{"formula": "rock-salt scandium monosulfide", "sg": "Fm-3m, No. 225", "xc": "r²SCAN", "density of states within about 0.2 eV of the Fermi level [states/eV per atom]": 0.517, "mean Fermi velocity [10⁵ m/s]": 7.476}
{"formula": "L1₂-ordered Pt3Ag", "xc": "PET-OMAD-S (machine-learned potential)", "longitudinal speed of sound in a polycrystal [km/s]": 4.025, "transverse speed of sound in a polycrystal [km/s]": 1.854, "elastic Debye temperature [K]": 250.8}
{"formula": "ZrAlN2", "sg": "P-3m1, No. 164", "xc": "SevenNet-l3i5 (machine-learned potential)", "elastic constant C44 [GPa]": 35.90}
{"formula": "FePtNi6", "sg": "P4/mmm", "xc": "WC", "density of states within about 0.2 eV of the Fermi level [states/eV per atom]": 1.231, "spin polarisation near the Fermi level [%]": -60.25, "largest spin moment on one atom [μB]": 2.787}
{"formula": "bismuth monoselenide", "sg": "Fm-3m, No. 225", "xc": "PW91", "volume [Å³ per atom]": 29.1, "lab value": "volume = 26.87 Å³/atom (diffraction)"}
{"formula": "Cr11MnAsP6", "sg": "Pm, No. 6", "xc": "GGA-PBE", "largest spin moment on one atom [μB]": 1.630}
{"formula": "HfWN2", "sg": "P-6m2", "xc": "GGA-PBE", "energy of formation [eV per atom]": -0.89}
{"formula": "HfC", "sg": "P63/mmc", "xc": "GGA-PBE", "density of states within about 0.2 eV of the Fermi level [states/eV per atom]": 0.230}